Simulation summary

Within PET-OMAD-S (machine-learned potential), orthorhombic PtPdZrSiGe [C222, No. 21] (superlattice with 1/1 periodicity) is found to have a shear modulus (Hill average) of 36.70 GPa, a Young's modulus (Hill average) of 102.6 GPa, a Poisson's ratio (Hill average) of 0.397, a longitudinal speed of sound in a polycrystal of 4.606 km/s, a transverse speed of sound in a polycrystal of 1.901 km/s and an elastic Debye temperature of 253.5 K. monoclinic Co3NiCa2Sr2 [Pm, No. 6] (superlattice with 2/2 periodicity) was studied in MACE-MPA-0 (machine-learned potential), where its shear modulus (Hill average) equals 20.11 GPa, its Young's modulus (Hill average) equals 50.62 GPa, its Poisson's ratio (Hill average) equals 0.258, its longitudinal speed of sound in a polycrystal equals 3.861 km/s, its transverse speed of sound in a polycrystal equals 2.204 km/s and its elastic Debye temperature equals 250.7 K. Within PET-OMAD-S (machine-learned potential), Cd2SiGeN4 [P2221] (2 + 2 superlattice) is found to have a shear modulus (Hill average) of 75.98 GPa, a Young's modulus (Hill average) of 197.9 GPa, a Poisson's ratio (Hill average) of 0.302, a longitudinal speed of sound in a polycrystal of 6.472 km/s, a transverse speed of sound in a polycrystal of 3.444 km/s and an elastic Debye temperature of 495.4 K. Experimentally, GeO2 (P42/mnm) has a shear modulus of 150.8 GPa (rutile structure, 298 K, isotropic average), a Young's modulus of 378 GPa (tetragonal, isotropic average), a C11 of 337.2 GPa (single crystal, ultrasonics), a C12 of 188.2 GPa (single crystal, ultrasonics), a C13 of 187.4 GPa (rutile structure, 298 K) and a C33 of 599.4 GPa (single crystal, ultrasonics). Within rigid-ion Morse (force field), rutile GeO2 [P42/mnm] is found to have a shear modulus (Hill average) of 164.2 GPa, a Young's modulus (Hill average) of 412.4 GPa, an elastic constant C11 of 435.1 GPa, an elastic constant C12 of 184.0 GPa, an elastic constant C13 of 184.4 GPa and an elastic constant C33 of 576.7 GPa.